Computed values

Calculations on tetragonal Y2Hf3Te2 (I4/mmm, #139) (compare: mixture) with RPBE yield a band gap in RPBE of 0.00 eV.
With r2SCAN, we obtain for the (221) cubic Mg2CuZn3 surface (P4332, #212) a surface energy of 1.27 J/m2.
Calculations on rhombohedral AgTa3V2O13 (R-3c, #167) with r2SCAN yield a formation energy of -2.61 eV/atom.
With r2SCAN, we obtain for tetragonal VW5Sn (I4/mmm, #139) a bulk modulus of 206 GPa.
Calculations on triclinic YbCu15ZnGa15Te32 (P1, #1) with HSEsol yield a computed band gap of 1.37 eV.
Calculations on orthorhombic HgZn3Te4 (Pmc21, #26) with the study of doping limits (r²SCAN+rVV10, against HSE06's band edges) yield a p-type doping limit above the valence-band top of -0.52 eV and a n-type doping limit below the conduction-band bottom of 0.52 eV.
Calculations on monoclinic CaBi2MgCdI2Br10 (C2, #5) with r2SCAN yield a shear modulus of 5 GPa and a Young's modulus of 13 GPa.
With r²SCAN+rVV10, we obtain for monoclinic Ti6WO15 (P21/m, #11) a shear modulus of 63 GPa and a Young's modulus of 164 GPa.
Calculations on tetragonal KB5C (P4mm, #99) with HSE06 yield a computed least direct gap of 1.69 eV.
Calculations on the (001) orthorhombic RhPd2As6 surface (Pbca, #61) with r2SCAN (remark: on (001), with the saddle 0.10 eV below the gas) yield a barrier to splitting gaseous H2S in r2SCAN of 0.00 eV.
Calculations on rhombohedral K7PbPdTa7O24 (R3m, #160) with r²SCANh yield a computed band gap of 2.09 eV.
Calculations on rhombohedral Ge5O(AsO4)6 (R-3, #148) with r2SCAN yield a formation energy of -1.45 eV/atom.
Calculations on monoclinic Pb2YSbO6 (C2/c, #15) with r2SCAN yield a net magnetic moment of 0.00 μB/atom.
Calculations on monoclinic WMo2Te6 (Cm, #8) with HSE06 yield a computed band gap of 1.30 eV.
Calculations on hexagonal Rh2PtSnBi2 (P63/mmc, #194) with r²SCAN+rVV10 yield a formation energy of -0.30 eV/atom.
Calculations on monoclinic NaGdZn6Ni12O32 (Cm, #8) with HSE06 yield a volume of 10.0 Å³/atom.
With HSE06, we obtain for AgSbSiO5 (C2/c) a computed band gap of 2.77 eV.
With r2SCAN, we obtain for trigonal K4Li3Tl2Ga3F18 (P-3m1, #164) a formation energy of -2.94 eV/atom.
Calculations on the (001) tetragonal BaMgSbF surface (P4/nmm, #129) with r2SCAN yield a surface energy of 0.71 J/m2.
With r2SCAN, we obtain for cubic Sc7O6N2 (Fm-3m, #225) a shear modulus of 129 GPa and a Young's modulus of 312 GPa.
Calculations on orthorhombic Nb7Co6Au6Hg2Sn7 (Amm2, #38) with r2SCAN yield a formation energy of -0.15 eV/atom.
Calculations on orthorhombic Bi2Sn2S5 (Pnma, #62) with r2SCAN yield a formation energy of -0.42 eV/atom.
With DD-RSH-CAM with spin-orbit coupling, we obtain for trigonal ZnHfN2 (P3m1, #156) a computed band gap of 3.57 eV.
With r2SCAN, we obtain for hexagonal MnAs (manganese arsenide) (P63/mmc, #194) a net magnetic moment of 1.97 μB/atom. Measurements on MnAs (hexagonal NiAs-type, P63/mmc) find a saturation moment per atom of 1.7 μB (single crystal, 0 K, magnetization).